DFT results

Cu₂ZnSiS₂Se₂ (Fmm2, no. 42) ((001) plane strained biaxially by -2%) was studied in DFT (PBEsol), where its volume equals 18.8 Å³ per atom. Within HISS, Cu₂Sc₂S₃Te (C2, no. 5) is found to have a volume of 19.9 Å³ per atom. GeSiC (Imm2) was studied in r2SCAN meta-GGA (remark: without LO-TO splitting), where its highest phonon wavenumber at q = 0 (without LO–TO splitting) equals 688 1/cm. Within PET-MAD-S 1.6 (machine-learned potential), Ge₆S₅Se (C2/m, no. 12) is found to have a ΔEf of -0.16 eV/atom. Within HSE12, Au₆CdAg intermetallic (Cmmm, no. 65) is found to have a N(E) within ~0.2 eV of EF of 0.224 states/eV per atom. AlB2N3 (P63mc) (-0.5% biaxial strain in the (0001) plane) was studied in HSE06+BSE, where its exciton binding energy (lowest direct state) equals 0.395 eV, its energy of the first bright exciton equals 6.107 eV and its index of refraction at 589 nm (excitons included) equals 2.187. Within DFT (PBEsol), the niobium palladium silicide Nb₂PdSi₂ (Immm, no. 71) is found to have a volume of 15.0 Å³ per atom. Within rev-vdW-DF2, Hf₄Si₃GeS₄ (I-42m, no. 121) (remark: doubtful: it includes the strain energy of another functional's geometry) is found to have a ΔEf of -1.27 eV/atom. YAlSbAsO₈ (I-4m2, no. 119) (constrained to the YScSbAsO₈ lattice) was studied in HISS, where its calculated min. direct gap equals 4.226 eV. Within MACE-MPA-0 (machine-learned potential), Ba₂AlAu intermetallic (Amm2, no. 38) is found to have a Voigt–Reuss–Hill shear modulus of 7.64 GPa, a Hill Young's modulus EH of 20.65 GPa, a νH of 0.352, a longitudinal sound velocity vl (polycrystalline) of 2.405 km/s, a speed of sound (shear waves, polycrystal) of 1.150 km/s and a θD^el of 116.8 K. Within r2SCAN meta-GGA, Pb2MgSSe2 (Imm2) (+1.5% uniaxial strain along [100]) is found to have a volume of 25.8 Å³ per atom. LaNi₂SbC (Cmcm, no. 63) was studied in HSE06 hybrid DFT, where its N(E) within ~0.2 eV of EF equals 0.475 states/eV per atom. Mo2Cu3Ni (P-6m2) was studied in DFT (PBEsol), where its ρ_calc equals 9.562 g/cc, its mean NN distance equals 2.550 Å, its unit-cell parameter a equals 2.612 Å, its c-axis lattice parameter equals 12.97 Å and its mean bond length between the Cu site and its 12 nearest neighbours equals 2.624 Å. thallium bismuth ditelluride (TlBiTe₂) (R3m, no. 160) was studied in DFT (PBEsol) (remark: without LO-TO splitting), where its highest phonon wavenumber at q = 0 (without LO–TO splitting) equals 117 1/cm. CdInGaSe₂Te₂ (C2, no. 5) (+2.4% strain along [001], no Poisson relaxation) was studied in r2SCAN meta-GGA, where its lowest zone-center optical phonon frequency (negative if imaginary) equals 49.50 1/cm, its mean electronic dielectric constant ε∞ equals 7.281 and its directionally averaged long-wavelength refractive index equals 2.698. PdCu₂ intermetallic (C2/m, no. 12) was studied in WC, where its calculated VBM–CBM gap equals 0.00 eV. Pd4Au (C2/m) was studied in WC, where its N(E) within ~0.2 eV of EF equals 1.759 states/eV per atom. Within GW (G₀W₀@r²SCAN), the barium cadmium hydride Ba₂CdH₆ (Fm-3m, no. 225) is found to have a calculated VBM–CBM gap of 3.14 eV. Within M08-HX, MgCd2O3 (P-3m1) (+1.5% biaxial strain in the (0001) plane, other dimensions held) is found to have a calculated min. direct gap of 5.213 eV. cooperite (platinous sulfide) ((100) plane strained biaxially by -4.5%) was studied in MS-PBEl, where its volume equals 17.6 Å³ per atom. When unstrained PtS (P42/mmc) is measured, the volume is 18.36 Å³/atom (diffraction). MgSnP₂O₈ (C2/m, no. 12) ((100) plane strained biaxially by -0.5%) was studied in DD-RSH-CAM, where its calculated min. direct gap equals 7.514 eV. the titanium vanadium molybdenum selenide TiV₂MoSe₆ (R3, no. 146) was studied in r2SCAN meta-GGA (remark: doubtful; without LO-TO splitting), where its highest phonon wavenumber at q = 0 (without LO–TO splitting) equals 261 1/cm. Within r2SCAN meta-GGA, Ti₆Nb₃NiPd₂ intermetallic (Cmmm, no. 65) (sheared by +3.38% between the [100] and [001] axes) is found to have a N(E) within ~0.4 eV of EF of 0.993 states/eV per atom, an energy difference ΔE with respect to the unstrained lattice of 3.600 meV/atom and a shearing stress of 2.115 GPa. Within AM05, NiCu₄ intermetallic (I4/m, no. 87) ((001) plane strained biaxially by -1.2%) is found to have a calculated VBM–CBM gap of 0.00 eV. Experimentally, unstrained Cu0.8Ni0.2 (alloy) has a band gap of 0 eV (metallic, no gap). Within GFN1-xTB (tight binding), In₅P₄Sb (R3m, no. 160) (remark: without LO-TO splitting) is found to have a highest phonon wavenumber at q = 0 (without LO–TO splitting) of 344 1/cm. Within r2SCAN meta-GGA, V₃Mo₃Sn₂ intermetallic (R32, no. 155) is found to have a volume of 15.7 Å³ per atom. Within r2SCAN meta-GGA, HfAgGa₂ intermetallic (P4/mmm, no. 123) is found to have a volume of 17.2 Å³ per atom. PSeCl (P3m1, no. 156) (constrained to the AsSeCl lattice) was studied in HSE03, where its calculated min. direct gap equals 1.499 eV. Within PBEsol+DMFT, the titanium zinc germanide TiZnGe (P-6m2, no. 187) is found to have a largest long-lived d-shell local moment in the paramagnetic state of 0.264 μ_B, a maximum short-time (τ = 0) d-shell moment of 1.733 μ_B and a mass enhancement m*/m of 1.254. Within r²SCAN+rVV10, Hf₂ZrSe₄Te₂ (P3m1, no. 156) (P = 1 GPa) is found to have a volume of 26.3 Å³ per atom. AlBAs2 (P-4m2) (-1% biaxial strain in the (001) plane) was studied in TM, where its calculated min. direct gap equals 0.707 eV. the niobium manganese germanide Nb₂Mn₃Ge (R-3m, no. 166) was studied in mBEEF (remark: doubtful: it includes the strain energy of another functional's geometry), where its ΔEf equals -0.14 eV/atom.